r2SCANh predicts that CdCsP7 (space group #146) (remark: without LO-TO splitting) has a highest phonon wavenumber at q = 0 (without LO–TO splitting) of 474 cm-1. DFT (r2SCAN) gives CuTaMoO6 (space group P21) (remark: without LO-TO splitting) a highest phonon wavenumber at q = 0 (without LO–TO splitting) of 923 cm-1. DFT (r2SCAN) gives SiO2 (space group P-62c) (remark: without LO-TO splitting) a highest phonon wavenumber at q = 0 (without LO–TO splitting) of 1274 cm-1. Experiment gives SiO2 (rutile (stishovite), P42/mnm) a highest zone-centre phonon of 967 cm⁻¹ (Raman scattering). DFT (r2SCAN) gives Zn8Si18O47B2 (space group #5) (remark: without LO-TO splitting) a highest phonon wavenumber at q = 0 (without LO–TO splitting) of 1428 cm-1. r2SCANh predicts that Bi4La2O9 (space group #5) (remark: without LO-TO splitting) has a highest phonon wavenumber at q = 0 (without LO–TO splitting) of 610 cm-1. PBE0 gives lutetium borate (space group #167) (remark: without LO-TO splitting) a highest phonon wavenumber at q = 0 (without LO–TO splitting) of 1261 cm-1. r2SCAN+rVV10 gives VBi2Te4 (space group #166) (remark: without LO-TO splitting) a highest phonon wavenumber at q = 0 (without LO–TO splitting) of 178 cm-1. DFT (r2SCAN) gives Na8LiC3N15 (space group #221) (remark: without LO-TO splitting) a highest phonon wavenumber at q = 0 (without LO–TO splitting) of 2114 cm-1. DFT (r2SCAN) gives Ta3Rh5Sm5Na3O24 (space group #11) (remark: without LO-TO splitting) a highest phonon wavenumber at q = 0 (without LO–TO splitting) of 926 cm-1. DFT (r2SCAN) gives ordered Na0.5Li1.5BeF4 (space group #51) (remark: without LO-TO splitting) a highest phonon wavenumber at q = 0 (without LO–TO splitting) of 910 cm-1. r2SCANh gives hexagonal barium titanate (space group #194) (remark: without LO-TO splitting) a highest phonon wavenumber at q = 0 (without LO–TO splitting) of 793 cm-1. When BaTiO3 (P4mm) is measured, the highest zone-centre phonon is 519 cm⁻¹ (polycrystal, Raman). r2SCAN+U gives Ir2Rh4Pt3Ni3O18 (space group #143) (remark: without LO-TO splitting) a highest phonon wavenumber at q = 0 (without LO–TO splitting) of 627 cm-1. r2SCAN+U gives FeMnF5 (space group #15) (remark: without LO-TO splitting) a highest phonon wavenumber at q = 0 (without LO–TO splitting) of 598 cm-1. DFT (r2SCAN) predicts that MgLiGeSi2N5 (space group #4) (remark: without LO-TO splitting) has a highest phonon wavenumber at q = 0 (without LO–TO splitting) of 1040 cm-1. DFT (r2SCAN) gives Na3Sm4BiRh5Ta3O24 (space group P21/m) (remark: without LO-TO splitting) a highest phonon wavenumber at q = 0 (without LO–TO splitting) of 924 cm-1. DFT (r2SCAN) predicts that RuLiO3 (space group #161) (remark: without LO-TO splitting) has a highest phonon wavenumber at q = 0 (without LO–TO splitting) of 760 cm-1. HSEsol gives CsHgScSeS2 (space group Cmcm) (remark: without LO-TO splitting) a highest phonon wavenumber at q = 0 (without LO–TO splitting) of 327 cm-1. r2SCAN+U predicts that Fe2SrO4 (space group #62) (remark: without LO-TO splitting) has a highest phonon wavenumber at q = 0 (without LO–TO splitting) of 600 cm-1. r2SCAN+rVV10 predicts that germanium disulfide (space group #137) (remark: without LO-TO splitting) has a highest phonon wavenumber at q = 0 (without LO–TO splitting) of 434 cm-1. hybrid DFT (HSE06) predicts that LiSc(OCN)2(OH)2 (space group #8) (remark: without LO-TO splitting) has a highest phonon wavenumber at q = 0 (without LO–TO splitting) of 3823 cm-1. r2SCAN+U+rVV10 gives Cu2SrO3 (space group #65) (remark: without LO-TO splitting) a highest phonon wavenumber at q = 0 (without LO–TO splitting) of 605 cm-1. r2SCAN+U gives Be4CuO5 (space group #115) (remark: without LO-TO splitting) a highest phonon wavenumber at q = 0 (without LO–TO splitting) of 1061 cm-1. DFT (r2SCAN) predicts that alpha-gadolinium pyrosilicate (remark: without LO-TO splitting) has a highest phonon wavenumber at q = 0 (without LO–TO splitting) of 1026 cm-1. DFT (r2SCAN) predicts that BaSO3 (space group R3m) (remark: without LO-TO splitting) has a highest phonon wavenumber at q = 0 (without LO–TO splitting) of 935 cm-1. r2SCAN+U gives V2Mo2O11 (space group R-3m) (remark: without LO-TO splitting) a highest phonon wavenumber at q = 0 (without LO–TO splitting) of 1047 cm-1. DFT (r2SCAN) gives Al2ScLa3O9 (space group #165) (remark: without LO-TO splitting) a highest phonon wavenumber at q = 0 (without LO–TO splitting) of 758 cm-1. r2SCAN+U predicts that W5TeO18 (space group #147) (remark: without LO-TO splitting) has a highest phonon wavenumber at q = 0 (without LO–TO splitting) of 1055 cm-1. DFT (r2SCAN) gives hexagonal tungsten trioxide (space group #193) (remark: without LO-TO splitting) a highest phonon wavenumber at q = 0 (without LO–TO splitting) of 1056 cm-1. hybrid DFT (HSE06) predicts that BeS (space group P63/mmc) (remark: without LO-TO splitting) has a highest phonon wavenumber at q = 0 (without LO–TO splitting) of 608 cm-1. r2SCANh gives aluminum vanadate (space group #12) (remark: without LO-TO splitting) a highest phonon wavenumber at q = 0 (without LO–TO splitting) of 1008 cm-1. DFT (r2SCAN) predicts that Pb3GeS4 (space group #6) (remark: without LO-TO splitting) has a highest phonon wavenumber at q = 0 (without LO–TO splitting) of 300 cm-1. DFT (r2SCAN) gives GaBiO3 (space group #7) (remark: without LO-TO splitting) a highest phonon wavenumber at q = 0 (without LO–TO splitting) of 718 cm-1.